Relaxed structures from a DFT study of Ba on Al's site in AlP (F-43m)

They can include metastable forms and reference structures, such as a clean host or a free molecule. Learned potentials proposed many of the starting structures, and made any amorphous part.

A periodic cell (Al26BaP27, charge -1), relaxed in r2SCAN:
54
Lattice="-8.2175 0 8.2175 0 8.2175 8.2175 -8.2175 8.2175 0" pbc="T T T"
Al -5.486 2.796 2.726
Al -2.779 0.065 2.775
P -4.11 4.167 4.098
P -6.87 6.885 4.083
P -9.583 9.65 4.096
Al -5.447 0.068 5.443
Al -8.237 2.713 5.538
Al -2.731 2.799 5.475
Al -5.497 5.52 5.475
Al -8.23 8.258 5.465
P -6.856 4.147 6.842
P -9.595 6.888 6.836
P -6.847 9.625 6.838
P -12.326 9.652 6.84
P -4.115 6.878 6.85
P -9.575 12.403 6.852
Al -10.901 2.724 8.191
Al -5.513 2.753 8.224
Al -2.849 5.426 8.241
Al -8.215 5.518 8.213
Al -10.964 8.261 8.2
Al -5.475 8.256 8.223
Al -8.219 10.993 8.21
Ba -8.163 15.832 8.354
P -9.587 4.149 9.573
P -12.344 6.887 9.56
P -6.837 6.883 9.592
P -9.591 9.627 9.584
P -4.11 9.646 9.581
P -12.39 12.285 9.577
P -6.862 12.402 9.566
P -14.967 9.73 9.679
P -10.075 14.629 10.06
Al -8.198 2.763 10.918
Al -10.952 5.525 10.93
Al -13.687 8.291 10.958
Al -8.207 8.256 10.955
Al -10.978 10.974 10.969
Al -13.673 13.724 10.973
Al -8.269 13.614 11.077
P -9.581 6.882 12.315
P -12.308 9.575 12.342
P -6.849 9.647 12.32
P -15.069 12.3 12.268
P -12.326 15.158 12.336
P -9.589 12.258 12.41
Al -8.185 5.443 13.591
Al -10.932 8.266 13.717
Al -13.681 10.976 13.672
Al -10.969 13.721 13.678
P -14.658 14.706 14.643
P -9.618 9.632 15.038
P -12.25 12.273 15.058
Al -13.585 13.634 16.375

A periodic cell (Al26BaP27, charge +1), relaxed in r2SCAN with forces of up to 0.13 eV/Å left:
54
Lattice="-8.2175 0 8.2175 0 8.2175 8.2175 -8.2175 8.2175 0" pbc="T T T"
Al -5.531 2.928 2.704
Al -2.835 0.404 2.813
Al -8.316 5.42 2.988
P -4.118 4.228 4.101
P -6.886 6.905 4.118
P -9.57 9.748 4.187
Al -5.293 0.174 5.279
Al -2.718 2.932 5.516
Al -5.514 5.527 5.497
Al -8.244 8.262 5.497
Al -5.47 10.921 5.451
P -6.851 4.096 6.829
P -9.588 6.846 6.825
P -12.251 9.658 6.794
P -4.137 6.906 6.868
P -6.885 9.653 6.863
P -9.56 12.547 6.918
Al -13.53 5.47 8.134
Al -5.575 2.624 8.177
Al -10.877 2.705 8.177
Al -8.216 5.464 8.194
Al -10.938 8.239 8.18
Al -5.52 8.261 8.223
Al -8.242 11.04 8.222
Al -3.003 5.427 8.302
Ba -8.309 15.427 8.308
P -15.12 9.54 9.542
P -4.21 9.745 9.549
P -6.932 12.537 9.545
P -9.589 4.126 9.57
P -6.849 6.846 9.567
P -12.32 6.902 9.558
P -9.575 9.615 9.557
P -12.431 12.15 9.569
P -10.323 14.788 10.311
Al -8.193 2.709 10.859
Al -5.536 5.377 10.873
Al -10.937 5.533 10.92
Al -8.199 8.239 10.921
Al -13.739 8.271 10.912
Al -10.984 10.882 10.968
P -12.156 14.882 12.14
P -6.81 9.654 12.235
P -9.577 6.903 12.303
P -12.344 9.525 12.327
P -15.069 12.237 12.26
P -9.583 12.145 12.416
Al -8.148 5.477 13.513
Al -10.93 8.272 13.724
Al -10.891 13.59 13.735
Al -8.196 10.833 13.781
P -14.543 14.87 14.53
P -9.561 9.531 15.11
P -12.278 12.232 15.051

A periodic cell (Al26BaP27, charge +3), relaxed in r2SCAN with forces of up to 0.16 eV/Å left:
54
Lattice="-8.2175 0 8.2175 0 8.2175 8.2175 -8.2175 8.2175 0" pbc="T T T"
Al -5.502 2.882 2.664
P -6.974 6.93 3.928
P -4.117 4.223 4.027
P -9.684 9.517 3.994
Al -2.653 2.897 5.334
Al -5.563 5.572 5.316
Al -8.302 8.215 5.422
Al -5.425 0.542 5.537
Al -5.501 10.885 5.48
Al -8.182 2.673 5.681
Al -10.931 5.336 5.677
P -4.249 6.959 6.71
P -6.804 4.237 6.828
P -6.949 9.583 6.805
P -9.484 12.499 6.763
P -9.602 6.866 6.861
P -12.114 9.847 6.895
Al -2.922 5.511 7.876
Al -5.37 2.958 8.151
Al -13.432 5.388 8.152
Al -8.233 5.494 8.23
Al -5.582 8.236 8.195
Al -10.895 8.284 8.225
Al -8.228 11.018 8.163
Al -2.651 10.788 8.289
Ba -7.973 15.579 8.51
P -12.311 6.925 9.526
P -6.899 12.482 9.479
P -9.608 4.115 9.562
P -6.869 6.855 9.607
P -4.227 9.56 9.609
P -9.543 9.675 9.585
P -14.793 9.856 9.579
P -12.012 12.646 9.912
P -10.486 14.389 10.07
Al -8.249 2.684 10.833
Al -10.932 5.548 10.897
Al -13.634 8.322 10.922
Al -8.187 8.278 10.948
Al -5.646 5.438 11.013
Al -10.861 10.892 11.094
Al -8.339 13.502 11.123
Al -3.145 8.196 11.169
P -9.568 6.927 12.277
P -6.868 9.76 12.271
P -15.123 12.165 12.281
P -12.3 9.576 12.357
P -9.572 12.199 12.552
P -12.675 14.814 12.76
Al -8.127 5.517 13.453
Al -10.89 8.282 13.718
P -14.312 14.84 14.367
P -12.257 12.079 15.126
P -9.507 9.472 15.168

A periodic cell (Al26BaP27, atomic moments summing to 0.5 μB), relaxed in r2SCAN with forces of up to 0.27 eV/Å left:
54
Lattice="-8.2175 0 8.2175 0 8.2175 8.2175 -8.2175 8.2175 0" pbc="T T T"
Al -5.499 2.84 2.718
Al -2.826 0.15 2.81
Al -8.279 5.403 2.899
P -4.12 4.192 4.098
P -6.883 6.885 4.097
P -9.596 9.671 4.126
Al -5.408 0.152 5.394
Al -8.241 2.705 5.544
Al -2.736 2.845 5.479
Al -10.955 5.475 5.481
Al -5.507 5.524 5.482
Al -8.245 8.254 5.472
P -6.861 4.138 6.84
P -9.6 6.878 6.836
P -6.87 9.625 6.846
P -12.307 9.674 6.838
P -4.128 6.885 6.859
P -9.572 12.453 6.865
Al -10.896 2.706 8.196
Al -5.548 2.722 8.223
Al -13.538 5.403 8.157
Al -8.227 5.501 8.208
Al -10.962 8.257 8.191
Al -5.495 8.255 8.224
Al -8.229 11.006 8.207
Ba -8.204 15.554 8.246
Al -2.911 5.417 8.254
P -9.595 4.14 9.574
P -12.336 6.885 9.551
P -6.858 6.88 9.579
P -15.062 9.617 9.588
P -9.589 9.627 9.568
P -4.148 9.666 9.579
P -12.412 12.249 9.598
P -6.884 12.447 9.552
P -10.124 14.699 10.104
Al -8.213 2.721 10.884
Al -10.952 5.525 10.93
Al -5.499 5.481 10.938
Al -13.721 8.27 10.929
Al -8.211 8.258 10.943
Al -10.984 10.939 10.966
P -15.056 12.249 12.241
P -9.576 6.886 12.309
P -12.334 9.556 12.32
P -6.856 9.669 12.29
P -12.335 15.072 12.321
P -9.614 12.236 12.403
Al -8.181 5.417 13.525
Al -10.946 8.264 13.709
Al -13.69 10.939 13.67
P -14.553 14.703 14.533
P -12.251 12.237 15.037
P -9.596 9.587 15.062

A periodic cell (Al26BaP27, charge +2, atomic moments summing to 0.5 μB), relaxed in r2SCAN with forces of up to 0.11 eV/Å left:
54
Lattice="-8.2175 0 8.2175 0 8.2175 8.2175 -8.2175 8.2175 0" pbc="T T T"
Al -2.654 2.626 0.072
Al -0.085 2.646 2.665
Al -5.481 2.93 2.693
Al -8.256 5.449 2.915
Al -3.01 0.104 3.002
P -4.104 4.244 4.103
P -6.881 6.923 4.112
P -9.663 9.619 4.175
Al -5.422 0.472 5.423
Al -2.687 2.941 5.482
Al -5.491 5.57 5.48
Al -8.258 8.244 5.508
Al -5.468 10.87 5.464
Al -8.222 2.754 5.562
Al -10.911 5.361 5.593
P -6.849 4.188 6.837
P -9.608 6.856 6.86
P -4.127 6.927 6.865
P -6.88 9.612 6.871
P -12.222 9.78 6.88
P -9.49 12.554 6.861
Al -13.41 5.409 8.125
Ba -8.075 15.423 8.139
Al -5.546 2.784 8.204
Al -8.238 5.485 8.232
Al -2.91 5.475 8.241
Al -10.923 8.28 8.199
Al -8.2 11.045 8.196
Al -5.516 8.245 8.251
P -12.306 6.92 9.539
P -6.861 12.534 9.499
P -9.61 4.128 9.599
P -6.866 6.856 9.599
P -15.048 9.64 9.567
P -9.557 9.667 9.554
P -12.368 12.276 9.62
P -4.182 9.618 9.655
P -10.145 14.782 10.143
Al -5.597 5.371 10.91
Al -10.938 5.555 10.936
Al -13.709 8.264 10.927
Al -8.2 8.279 10.92
Al -10.964 10.923 10.967
P -6.882 9.772 12.226
P -15.083 12.128 12.232
P -9.545 6.924 12.3
P -12.307 9.548 12.313
P -9.616 12.255 12.382
P -12.601 14.811 12.603
Al -8.117 5.435 13.415
Al -10.913 8.271 13.724
P -14.279 14.789 14.29
P -9.531 9.588 15.091
P -12.228 12.114 15.081

A periodic cell (Al26BaP27, charge +3), relaxed in r2SCAN with forces of up to 0.20 eV/Å left:
54
Lattice="-8.2175 0 8.2175 0 8.2175 8.2175 -8.2175 8.2175 0" pbc="T T T"
P -6.905 6.994 3.921
P -4.206 4.139 4.011
P -9.509 9.702 3.982
Al -2.898 2.665 5.317
Al -5.552 5.581 5.31
Al -8.204 8.319 5.406
Al -0.51 5.433 5.5
Al -10.865 5.52 5.467
Al -2.625 8.207 5.679
Al -5.298 10.945 5.651
P -6.941 4.272 6.698
P -12.493 9.493 6.744
P -4.208 6.833 6.812
P -9.561 6.965 6.795
P -6.841 9.631 6.824
P -9.833 12.145 6.863
Al -5.522 2.911 7.867
Al -2.925 5.405 8.124
Al -10.998 8.252 8.145
Al -5.354 13.457 8.143
Al -8.22 5.598 8.185
Al -5.482 8.257 8.206
Al -8.265 10.921 8.19
Al -10.76 2.675 8.28
Ba -15.607 7.92 8.541
P -12.443 6.919 9.474
P -4.102 9.638 9.536
P -6.911 12.343 9.5
P -9.538 4.248 9.609
P -6.829 6.89 9.587
P -9.643 9.573 9.558
P -9.865 14.804 9.604
P -12.638 12.015 9.849
P -14.369 10.481 10.089
Al -2.687 8.281 10.83
Al -11.077 5.518 10.872
Al -8.258 8.208 10.921
Al -5.535 10.958 10.875
Al -8.294 13.653 10.921
Al -5.407 5.654 10.982
Al -13.467 8.359 11.12
Al -10.872 10.893 11.062
Al -8.166 3.151 11.154
P -9.725 6.885 12.256
P -6.912 9.596 12.252
P -9.556 12.326 12.344
P -12.153 15.139 12.268
P -12.144 9.592 12.539
P -14.76 12.693 12.741
Al -5.51 8.139 13.428
Al -8.252 10.921 13.697
P -14.817 14.32 14.343
P -12.052 12.279 15.117
P -9.417 9.552 15.163

A periodic cell (Al26BaP27, charge +2, atomic moments summing to 0.5 μB), relaxed in r2SCAN with forces of up to 0.15 eV/Å left:
54
Lattice="-8.2175 0 8.2175 0 8.2175 8.2175 -8.2175 8.2175 0" pbc="T T T"
Al -2.881 5.489 2.715
Al -0.43 2.775 2.786
Al -5.316 8.285 3.022
P -4.209 4.1 4.092
P -6.87 6.89 4.105
P -9.752 9.549 4.203
Al -0.089 5.222 5.233
Al -2.943 2.706 5.523
Al -10.893 5.453 5.467
Al -5.511 5.487 5.484
Al -8.245 8.226 5.495
Al -5.316 10.832 5.518
P -4.09 6.837 6.816
P -6.823 9.573 6.815
P -9.615 12.235 6.761
P -6.878 4.131 6.871
P -9.622 6.873 6.859
P -12.542 9.536 6.936
Al -2.679 5.482 8.116
Al -5.382 13.504 8.124
Al -8.243 5.502 8.214
Al -11.011 8.222 8.218
Al -5.46 8.19 8.19
Al -2.672 10.833 8.182
Al -8.222 10.919 8.165
Al -5.448 2.95 8.31
Ba -15.564 8.052 8.571
P -9.716 4.181 9.537
P -9.577 9.554 9.542
P -6.888 12.34 9.519
P -6.825 6.824 9.56
P -12.467 6.897 9.557
P -4.15 9.599 9.559
P -12.138 12.354 9.566
P -9.767 14.925 9.754
P -14.728 10.334 10.395
Al -5.356 5.492 10.831
Al -8.218 8.168 10.905
Al -2.817 8.244 10.93
Al -5.543 10.952 10.913
Al -10.836 10.944 10.964
Al -8.213 13.653 10.992
P -14.772 11.98 12.007
P -9.583 6.755 12.237
P -6.896 9.568 12.276
P -12.285 15.007 12.302
P -12.053 9.551 12.444
P -9.515 12.297 12.367
Al -5.501 8.18 13.545
Al -8.212 10.895 13.747
Al -10.762 8.136 13.799
P -14.762 14.501 14.497
P -12.182 12.227 15.035
P -9.456 9.514 15.15

A periodic cell (Al26BaP27, charge -1), relaxed in r2SCAN with forces of up to 0.17 eV/Å left:
54
Lattice="-8.2175 0 8.2175 0 8.2175 8.2175 -8.2175 8.2175 0" pbc="T T T"
Ba -7.896 7.741 0.481
Al -5.495 2.787 2.716
Al -2.801 0.043 2.775
P -4.121 4.165 4.085
P -6.863 6.892 4.064
P -9.593 9.639 4.077
Al -5.458 0.044 5.424
Al -2.742 2.79 5.455
Al -5.494 5.523 5.465
Al -8.238 8.254 5.453
Al -8.234 2.685 5.558
P -6.851 4.147 6.833
P -9.599 6.884 6.831
P -4.112 6.879 6.842
P -12.34 9.641 6.816
P -6.863 9.616 6.833
P -9.588 12.392 6.825
Al -10.89 2.708 8.197
Al -5.474 2.787 8.205
Al -8.219 5.511 8.206
Al -2.803 5.457 8.215
Al -5.479 8.249 8.209
Al -10.977 8.262 8.187
Al -8.233 10.997 8.191
P -9.594 4.157 9.578
P -12.36 6.891 9.555
P -6.848 6.883 9.576
P -9.592 9.619 9.562
P -4.119 9.633 9.576
P -12.345 12.317 9.55
P -6.873 12.393 9.563
P -14.76 9.932 9.893
P -10.034 14.666 10.021
Al -10.963 5.533 10.933
Al -5.463 5.496 10.942
Al -8.218 8.249 10.946
Al -10.972 10.976 10.947
Al -8.207 2.817 10.965
Al -13.587 8.308 11.048
Al -8.285 13.588 11.088
P -9.584 6.884 12.316
P -6.856 9.636 12.308
P -15.066 12.348 12.309
P -12.341 15.119 12.329
P -12.238 9.612 12.415
P -9.599 12.235 12.427
Al -8.196 5.478 13.629
Al -13.696 10.984 13.682
Al -10.972 13.716 13.677
Al -10.877 8.264 13.772
P -14.76 14.807 14.734
P -9.525 9.566 15.143
P -12.247 12.268 15.057
Al -13.604 13.629 16.354

A periodic cell (Al63BaP64, charge -1), relaxed in r2SCAN:
128
Lattice="-10.9567 0 10.9567 0 10.9567 10.9567 -10.9567 10.9567 0" pbc="T T T"
Al -2.738 5.477 2.74
P -4.11 4.108 4.111
P -6.852 6.852 4.106
P -9.597 9.586 4.092
P -12.332 12.322 4.103
Al -5.48 5.479 5.478
Al -8.23 8.218 5.473
Al -10.966 10.946 5.472
Al -5.468 10.938 5.491
Al -13.698 13.688 5.48
Al -8.216 13.681 5.48
Al -10.958 16.404 5.468
P -6.846 4.108 6.847
P -9.586 6.84 6.847
P -4.108 6.849 6.849
P -12.331 9.575 6.847
P -6.849 9.573 6.849
P -15.067 12.323 6.846
P -9.592 12.312 6.849
P -12.334 15.06 6.852
Al -8.218 5.478 8.22
Al -10.959 8.205 8.218
Al -5.478 8.213 8.228
Al -13.701 10.946 8.214
Al -8.217 10.945 8.22
Al -16.431 13.689 8.216
Al -10.958 13.689 8.217
Al -5.471 13.676 8.222
Al -13.692 16.438 8.224
Al -8.208 16.412 8.211
P -9.58 4.106 9.583
P -12.326 6.834 9.589
P -6.845 6.837 9.59
P -15.068 9.574 9.585
P -9.586 9.575 9.591
P -4.101 9.578 9.595
P -17.808 12.324 9.581
P -12.327 12.316 9.587
P -6.846 12.311 9.595
P -15.063 15.06 9.581
P -9.588 15.057 9.592
P -12.322 17.82 9.593
Al -16.442 10.948 10.949
Al -10.954 5.461 10.961
Al -13.697 8.205 10.956
Al -8.213 8.203 10.964
Al -10.956 10.946 10.96
Al -5.47 10.943 10.969
Al -19.136 13.733 10.968
Al -13.698 13.689 10.957
Al -8.214 13.688 10.961
Al -16.453 16.399 10.957
Al -10.959 16.435 10.957
Al -5.453 16.395 10.963
Al -13.788 19.084 10.99
Ba -10.907 21.606 11.063
P -12.331 4.105 12.334
P -15.069 6.84 12.329
P -9.583 6.833 12.332
P -17.821 9.586 12.319
P -12.325 9.574 12.33
P -6.844 9.572 12.336
P -15.067 12.314 12.324
P -9.584 12.315 12.331
P -4.106 12.322 12.336
P -17.777 15.073 12.329
P -12.325 15.057 12.328
P -6.851 15.061 12.336
P -15.132 17.719 12.335
P -9.597 17.826 12.318
P -20.309 12.578 12.559
P -12.734 20.148 12.727
Al -16.44 8.219 13.686
Al -10.952 8.203 13.703
Al -13.696 10.946 13.699
Al -8.211 10.944 13.706
Al -19.127 10.993 13.743
Al -21.898 13.734 13.735
Al -16.436 13.68 13.7
Al -10.954 13.688 13.701
Al -5.481 13.688 13.7
Al -19.171 16.41 13.701
Al -13.705 16.411 13.709
Al -8.226 16.442 13.69
Al -16.433 19.151 13.709
Al -11.002 19.078 13.793
Al -13.778 21.892 13.777
P -12.326 6.837 15.071
P -15.066 9.574 15.066
P -9.58 9.572 15.072
P -17.76 12.313 15.114
P -12.321 12.313 15.07
P -6.845 12.323 15.071
P -15.066 15.038 15.076
P -20.543 15.076 15.098
P -9.58 15.061 15.064
P -12.333 17.712 15.145
P -17.806 17.782 15.068
P -15.122 20.529 15.127
Al -13.687 8.215 16.437
Al -10.946 10.945 16.444
Al -13.694 13.677 16.446
Al -8.215 13.689 16.433
Al -16.433 16.415 16.44
Al -19.164 19.152 16.44
Al -13.705 19.151 16.44
Al -16.438 21.905 16.442
Al -10.951 16.39 16.467
P -20.537 17.726 17.747
P -12.32 9.58 17.813
P -15.085 12.307 17.789
P -9.579 12.323 17.807
P -17.798 15.039 17.807
P -12.322 15.058 17.798
P -15.06 17.779 17.814
P -17.753 20.529 17.759
Al -21.88 19.093 19.092
Al -19.102 21.895 19.101
Al -13.715 10.978 19.157
Al -10.968 13.709 19.159
Al -13.692 16.408 19.18
Al -16.433 19.151 19.168
P -20.182 20.19 20.176
P -12.486 12.496 20.385
P -15.078 15.061 20.549
P -17.735 17.718 20.539
Al -13.714 13.711 21.901
Al -19.087 19.088 21.87

A periodic cell (Al63BaP64, charge +1), relaxed in r2SCAN:
128
Lattice="-10.9567 0 10.9567 0 10.9567 10.9567 -10.9567 10.9567 0" pbc="T T T"
Al -5.427 5.448 0.019
Al -5.503 2.8 2.748
Al -8.23 5.545 2.736
Al -2.877 0.183 2.879
Al -11 8.139 2.933
P -4.114 4.147 4.116
P -6.851 6.892 4.109
P -9.601 9.621 4.114
P -12.32 12.392 4.148
Al -0.016 5.447 5.429
Al -5.476 0.064 5.478
Al -8.207 2.79 5.458
Al -2.746 2.798 5.505
Al -10.941 5.436 5.539
Al -5.478 5.518 5.481
Al -13.695 8.205 5.531
Al -8.226 8.241 5.489
Al -10.971 10.978 5.497
Al -5.481 10.957 5.484
Al -8.222 13.693 5.47
P -6.84 4.143 6.843
P -9.586 6.861 6.853
P -4.106 6.891 6.854
P -12.328 9.599 6.86
P -6.856 9.605 6.859
P -9.595 12.346 6.857
P -15.056 12.355 6.853
P -12.329 15.114 6.878
Al -8.081 0.161 8.083
Al -5.454 2.79 8.21
Al -13.683 5.469 8.234
Al -8.222 5.489 8.226
Al -2.733 5.545 8.233
Al -16.393 8.213 8.222
Al -10.955 8.224 8.229
Al -5.486 8.241 8.228
Al -13.693 10.975 8.224
Al -8.223 10.975 8.226
Al -10.962 13.716 8.225
Al -5.468 13.694 8.225
Al -8.202 16.403 8.204
Al -10.98 2.735 8.257
P -9.585 4.118 9.588
P -12.324 6.856 9.592
P -6.85 6.862 9.589
P -15.058 9.601 9.589
P -9.588 9.601 9.591
P -4.112 9.622 9.603
P -12.326 12.345 9.592
P -6.856 12.347 9.598
P -17.769 12.385 9.591
P -15.041 15.105 9.588
P -9.596 15.094 9.598
P -12.301 17.916 9.628
Al -13.661 2.744 10.934
Al -5.535 5.434 10.944
Al -19.001 8.149 10.93
Al -16.423 10.978 10.948
Al -8.252 2.735 10.982
Al -10.954 5.48 10.959
Al -2.93 8.14 11.003
Al -13.686 8.227 10.959
Al -8.225 8.224 10.958
Al -10.956 10.97 10.959
Al -5.495 10.979 10.973
Al -13.693 13.713 10.958
Al -8.223 13.717 10.964
Al -10.961 16.465 10.962
Ba -10.972 21.02 10.975
P -12.328 4.123 12.33
P -15.063 6.868 12.33
P -9.588 6.856 12.328
P -17.806 9.624 12.323
P -12.324 9.603 12.327
P -6.857 9.6 12.331
P -15.063 12.345 12.325
P -9.589 12.345 12.329
P -20.531 12.357 12.343
P -4.147 12.393 12.322
P -17.822 15.049 12.33
P -12.323 15.091 12.326
P -6.877 15.114 12.33
P -9.626 17.913 12.304
P -15.161 17.71 12.369
P -12.873 20.221 12.875
Al -10.931 2.743 13.663
Al -13.689 5.496 13.693
Al -8.23 5.468 13.686
Al -16.429 8.245 13.693
Al -10.956 8.227 13.69
Al -5.527 8.205 13.698
Al -19.188 11.027 13.691
Al -13.69 10.975 13.693
Al -8.22 10.976 13.696
Al -16.452 13.687 13.701
Al -10.955 13.713 13.697
Al -13.72 16.392 13.723
P -9.585 15.106 15.045
P -12.327 6.868 15.066
P -15.06 9.609 15.062
P -9.586 9.602 15.061
P -17.797 12.318 15.084
P -12.322 12.345 15.065
P -6.85 12.356 15.059
P -15.08 15.039 15.084
P -20.546 15.057 15.056
P -17.814 17.784 15.066
P -15.104 20.505 15.107
P -12.367 17.71 15.163
Al -13.691 8.245 16.432
Al -8.219 8.212 16.395
Al -10.945 10.978 16.425
Al -16.438 16.424 16.442
Al -13.697 13.688 16.456
P -20.51 17.725 17.724
P -12.321 9.625 17.809
P -15.083 12.319 17.8
P -9.59 12.385 17.772
P -17.799 15.045 17.801
P -12.326 15.05 17.825
P -15.063 17.784 17.817
P -17.753 20.512 17.755
Al -10.926 8.15 19.003
Al -13.689 11.029 19.191
P -20.033 20.235 20.037
P -12.343 12.357 20.535
P -15.055 15.058 20.548
P -17.722 17.725 20.512

A periodic cell (Al63BaP64, charge +3), relaxed in r2SCAN:
128
Lattice="-10.9567 0 10.9567 0 10.9567 10.9567 -10.9567 10.9567 0" pbc="T T T"
Al -5.341 5.411 0.079
Al -2.693 0.021 2.707
Al -5.456 2.754 2.746
Al -5.532 8.228 2.712
P -9.599 9.667 4.039
P -4.096 4.14 4.119
P -6.879 6.871 4.092
P -12.255 12.385 4.072
Al -5.358 0.059 5.397
Al -8.234 8.272 5.437
Al -2.7 2.779 5.454
Al -5.506 5.492 5.457
Al -13.656 8.232 5.463
Al -2.859 8.244 5.471
Al -10.939 11.003 5.479
Al -0.176 5.567 5.61
Al -5.434 10.921 5.623
Al -8.204 13.722 5.618
P -6.878 4.114 6.817
P -9.607 6.907 6.794
P -12.303 9.618 6.831
P -15.002 12.359 6.83
P -4.172 6.85 6.869
P -6.887 9.576 6.889
P -9.596 12.336 6.902
P -12.361 15.089 6.957
Al -5.537 2.688 8.13
Al -8.25 5.522 8.126
Al -13.659 5.47 8.225
Al -16.322 8.205 8.204
Al -10.95 8.249 8.214
Al -5.508 8.24 8.248
Al -0.431 8.164 8.184
Al -13.658 10.976 8.214
Al -2.871 5.444 8.25
Al -8.216 10.97 8.27
Al -2.746 11.022 8.308
Al -10.943 13.701 8.277
Al -5.436 13.702 8.288
Al -8.085 16.388 8.351
P -9.664 4.195 9.474
P -17.881 12.207 9.493
P -12.316 6.878 9.581
P -6.931 6.86 9.589
P -15.029 9.611 9.587
P -9.597 9.6 9.615
P -4.134 9.595 9.615
P -12.326 12.338 9.62
P -6.843 12.346 9.62
P -15.166 14.956 9.61
P -9.57 15.081 9.621
P -12.472 17.722 9.663
Al -8.175 2.881 10.626
Al -5.342 5.663 10.749
Al -16.44 10.938 10.93
Al -8.088 18.922 10.898
Al -13.622 2.712 10.969
Al -10.967 5.525 10.966
Al -13.672 8.233 10.967
Al -2.817 8.229 11.021
Al -8.238 8.26 11.007
Ba -21.045 10.795 10.961
Al -10.954 10.967 10.991
Al -5.47 10.987 10.989
Al -13.707 13.669 10.997
Al -8.2 13.701 10.997
Al -10.967 16.416 10.975
P -17.9 9.611 12.247
P -6.845 9.611 12.346
P -15.114 12.309 12.333
P -9.584 12.336 12.347
P -4.083 12.354 12.338
P -12.341 15.054 12.333
P -6.827 15.081 12.346
P -9.609 17.823 12.309
P -12.398 20.489 12.35
P -12.297 4.156 12.357
P -15.031 6.891 12.367
P -9.598 6.867 12.355
P -12.329 9.601 12.354
P -15.134 17.754 12.387
P -18.255 14.641 12.666
P -19.888 13.082 12.763
Al -13.68 5.511 13.731
Al -10.952 8.252 13.721
Al -5.483 8.266 13.719
Al -13.722 10.947 13.709
Al -8.208 10.979 13.71
Al -10.968 13.685 13.705
Al -13.684 16.411 13.718
Al -8.225 16.438 13.687
Al -11.014 19.187 13.689
Al -8.317 5.555 13.819
Al -16.408 13.595 13.824
Al -10.918 3.007 13.875
Al -19 11.034 13.851
P -15.149 9.61 15.05
P -9.595 15.068 15.048
P -14.999 20.564 15.035
P -12.345 6.929 15.126
P -9.571 9.598 15.088
P -12.357 12.325 15.062
P -6.827 12.342 15.065
P -15.076 15.066 15.076
P -17.768 17.8 15.075
P -12.314 17.793 15.065
P -17.724 12.326 15.286
P -20.541 15.268 15.367
Al -8.101 8.302 16.391
Al -10.983 10.956 16.414
Al -8.231 13.692 16.403
Al -10.952 16.434 16.42
Al -13.706 13.69 16.452
Al -16.405 16.442 16.466
P -17.59 20.541 17.69
P -12.458 9.649 17.756
P -9.62 12.318 17.781
P -12.326 15.08 17.769
P -14.998 17.799 17.788
P -15.046 12.345 17.862
P -17.748 15.083 17.861
P -20.257 18.148 18.178
Al -8.143 10.86 18.871
Al -11.041 13.68 19.145
P -20.201 19.763 19.774
P -12.289 12.337 20.564
P -14.98 15.049 20.581
P -17.574 17.71 20.569
